{"formula": "tetragonal Hf3Co4Sn", "sg": "P4/mmm", "xc": "DFT-r2SCAN", "largest atom-resolved magnetic moment [μ_B]": 1.34, "magnetization [T]": 0.37, "Fermi-level spin polarization magnitude [%]": 96, "E(lowest non-FM order) − E(FM) [meV per magnetic atom]": 31}
{"formula": "rhombohedral Mg2Cr3MoO8", "sg": "R-3m", "xc": "DFT-r2SCAN", "largest atom-resolved magnetic moment [μ_B]": 2.40, "magnetization [T]": 0.47, "E(lowest non-FM order) − E(FM) [meV per magnetic atom]": -116.7}
{"formula": "zircon-type cerium(III) vanadate", "xc": "DFT-PBE", "largest atom-resolved magnetic moment [μ_B]": 0.74, "magnetization [T]": 0.13, "Fermi-level spin polarization magnitude [%]": 100, "E(lowest non-FM order) − E(FM) [meV per magnetic atom]": 20}
{"formula": "Na2Al2Ti2O7", "sg": "P1", "xc": "r²SCAN+U", "largest atom-resolved magnetic moment [μ_B]": 0.69, "magnetization [T]": 0.16, "E(lowest non-FM order) − E(FM) [meV per magnetic atom]": 0.0}
{"formula": "cubic Rb2AgMoF6", "sg": "Fm-3m", "xc": "DFT-PBE", "largest atom-resolved magnetic moment [μ_B]": 1.69, "magnetization [T]": 0.19, "E(lowest non-FM order) − E(FM) [meV per magnetic atom]": 0.0}
{"formula": "orthorhombic FeVSb2O8", "sg": "Pmm2", "xc": "r²SCAN+U", "largest atom-resolved magnetic moment [μ_B]": 4.00, "magnetization [T]": 0.00, "E(lowest non-FM order) − E(FM) [meV per magnetic atom]": -54}
{"formula": "monoclinic MnF4 (manganese(IV) fluoride)", "sg": "C2", "xc": "r²SCAN+U", "remark": "the magnetic order is undecided", "largest atom-resolved magnetic moment [μ_B]": 2.38, "magnetization [T]": 0.62, "E(lowest non-FM order) − E(FM) [meV per magnetic atom]": 0.0}
{"formula": "hexagonal TiPtAl", "sg": "P63/mmc", "xc": "DFT-r2SCAN", "largest atom-resolved magnetic moment [μ_B]": 0.45, "magnetization [T]": 0.00, "Fermi-level spin polarization magnitude [%]": 0.0, "E(lowest non-FM order) − E(FM) [meV per magnetic atom]": -6}
{"formula": "triclinic Li10Fe5Cr7O26", "sg": "P1", "xc": "r²SCAN+U", "remark": "the magnetic order is undecided", "largest atom-resolved magnetic moment [μ_B]": 3.99, "magnetization [T]": 0.56, "Fermi-level spin polarization magnitude [%]": 100}
{"formula": "Sr2MnZrO6", "sg": "C2/m", "xc": "DFT-r2SCAN", "largest atom-resolved magnetic moment [μ_B]": 2.47, "magnetization [T]": 0.00, "E(lowest non-FM order) − E(FM) [meV per magnetic atom]": -18}
{"formula": "rhombohedral Rb2AgFeCl6", "sg": "R3m", "xc": "r²SCAN+U+rVV10", "remark": "the magnetic order is undecided", "largest atom-resolved magnetic moment [μ_B]": 4.02, "magnetization [T]": 0.05, "Fermi-level spin polarization magnitude [%]": 100}
{"formula": "MnTcI6", "sg": "P312", "xc": "r²SCAN+U+rVV10", "largest atom-resolved magnetic moment [μ_B]": 4.57, "magnetization [T]": 0.00, "E(lowest non-FM order) − E(FM) [meV per magnetic atom]": -23}
{"formula": "triclinic Tl2CuBeCl6", "sg": "P-1", "xc": "r²SCAN+rVV10", "largest atom-resolved magnetic moment [μ_B]": 0.58, "magnetization [T]": 0.00, "E(lowest non-FM order) − E(FM) [meV per magnetic atom]": -5}
{"formula": "tetragonal Sr2CrOsO5", "sg": "I4mm", "xc": "DFT-r2SCAN", "largest atom-resolved magnetic moment [μ_B]": 2.16, "magnetization [T]": 0.00, "Fermi-level spin polarization magnitude [%]": 100}
{"formula": "CaMnF6", "sg": "R-3", "xc": "DFT-r2SCAN", "largest atom-resolved magnetic moment [μ_B]": 2.43, "magnetization [T]": 0.32, "E(lowest non-FM order) − E(FM) [meV per magnetic atom]": 0.0}
{"formula": "orthorhombic TcMnP", "sg": "Pnma", "xc": "DFT-r2SCAN", "largest atom-resolved magnetic moment [μ_B]": 3.75, "magnetization [T]": 0.00, "Fermi-level spin polarization magnitude [%]": 0.0, "E(lowest non-FM order) − E(FM) [meV per magnetic atom]": -104.1}
{"formula": "orthorhombic LaMnPt", "sg": "Pnma", "xc": "DFT-PBEsol", "largest atom-resolved magnetic moment [μ_B]": 3.62, "magnetization [T]": 0.00, "Fermi-level spin polarization magnitude [%]": 0.0, "E(lowest non-FM order) − E(FM) [meV per magnetic atom]": -21}
{"formula": "Zr8B3", "sg": "I4/mmm", "xc": "DFT-r2SCAN", "largest atom-resolved magnetic moment [μ_B]": 0.26, "magnetization [T]": 0.20, "Fermi-level spin polarization magnitude [%]": 27, "E(lowest non-FM order) − E(FM) [meV per magnetic atom]": 21}
{"formula": "monoclinic ReCl5 (dirhenium decachloride)", "sg": "C2/c", "xc": "r²SCAN+rVV10", "largest atom-resolved magnetic moment [μ_B]": 1.07, "magnetization [T]": 0.00, "E(lowest non-FM order) − E(FM) [meV per magnetic atom]": -4}
{"formula": "MnP-type FeAs", "sg": "Pnma", "xc": "DFT-PBE", "largest atom-resolved magnetic moment [μ_B]": 1.12, "magnetization [T]": 0.00, "Fermi-level spin polarization magnitude [%]": 0.0, "E(lowest non-FM order) − E(FM) [meV per magnetic atom]": -40, "experiment": "ordered moment 0.5 μB (orthorhombic MnP-type, powder, for Fe, 12 K, neutron diffraction)"}
{"formula": "orthorhombic AgCrF7", "sg": "Imma", "xc": "r²SCAN+U", "largest atom-resolved magnetic moment [μ_B]": 0.91, "magnetization [T]": 0.00, "E(lowest non-FM order) − E(FM) [meV per magnetic atom]": -32}
{"formula": "orthorhombic Y3Co4", "sg": "Amm2", "xc": "DFT-PBE", "largest atom-resolved magnetic moment [μ_B]": 1.56, "magnetization [T]": 0.30, "Fermi-level spin polarization magnitude [%]": 28, "E(lowest non-FM order) − E(FM) [meV per magnetic atom]": 1}
{"formula": "monoclinic KNaCoO3", "sg": "Cc", "xc": "r²SCAN+rVV10", "largest atom-resolved magnetic moment [μ_B]": 2.78, "magnetization [T]": 0.00, "E(lowest non-FM order) − E(FM) [meV per magnetic atom]": -303}
{"formula": "trigonal Mn4NBr5", "sg": "P31m", "xc": "r²SCAN+U+rVV10", "largest atom-resolved magnetic moment [μ_B]": 3.94, "magnetization [T]": 0.00, "E(lowest non-FM order) − E(FM) [meV per magnetic atom]": -112}
{"formula": "monoclinic Cr2F5 (dichromium pentafluoride)", "sg": "C2/c", "xc": "r²SCAN+rVV10", "largest atom-resolved magnetic moment [μ_B]": 3.02, "magnetization [T]": 0.00, "E(lowest non-FM order) − E(FM) [meV per magnetic atom]": -10, "experiment": "ordered moment 3.59 μB (for Cr, the larger of two sites', assigned to Cr²⁺, at 2 K, by neutron diffraction, on a powder)"}
{"formula": "Sr2MnTiO6", "sg": "Fm-3m", "xc": "DFT-PBE", "largest atom-resolved magnetic moment [μ_B]": 2.30, "magnetization [T]": 0.00, "E(lowest non-FM order) − E(FM) [meV per magnetic atom]": -46}
{"formula": "Ca5Ni13Ga2", "sg": "P-3m1", "xc": "r²SCAN+rVV10", "remark": "the magnetic order is undecided", "largest atom-resolved magnetic moment [μ_B]": 0.48, "magnetization [T]": 0.10, "Fermi-level spin polarization magnitude [%]": 13, "E(lowest non-FM order) − E(FM) [meV per magnetic atom]": 0.0}
{"formula": "LaUIr2Si6", "sg": "P4mm", "xc": "DFT-PBE", "largest atom-resolved magnetic moment [μ_B]": 2.10, "magnetization [T]": 0.16, "Fermi-level spin polarization magnitude [%]": 55, "E(lowest non-FM order) − E(FM) [meV per magnetic atom]": 3}
{"formula": "tetragonal Sr2FeRuO6", "sg": "I4/mmm", "xc": "r²SCAN+U", "largest atom-resolved magnetic moment [μ_B]": 3.87, "magnetization [T]": 0.00, "E(lowest non-FM order) − E(FM) [meV per magnetic atom]": -96}
{"formula": "K2NiO3", "sg": "Cmcm", "xc": "r²SCAN+rVV10", "largest atom-resolved magnetic moment [μ_B]": 1.79, "magnetization [T]": 0.00, "E(lowest non-FM order) − E(FM) [meV per magnetic atom]": -268}
{"formula": "tetragonal NpGa6", "sg": "P4/nbm", "xc": "DFT-r2SCAN", "largest atom-resolved magnetic moment [μ_B]": 3.80, "magnetization [T]": 0.00, "Fermi-level spin polarization magnitude [%]": 0.0, "E(lowest non-FM order) − E(FM) [meV per magnetic atom]": -13}
{"formula": "Fe2O3", "sg": "C2/c", "xc": "HSE06+D3", "largest atom-resolved magnetic moment [μ_B]": 3.95, "magnetization [T]": 0.00, "E(lowest non-FM order) − E(FM) [meV per magnetic atom]": -263, "experiment": "Fe2O3 (α, corundum, R-3c): ordered moment 5 μB (for Fe, approximate, neutron diffraction); Fe2O3 (γ, spinel, Fd-3m): saturation magnetisation 0.5 T"}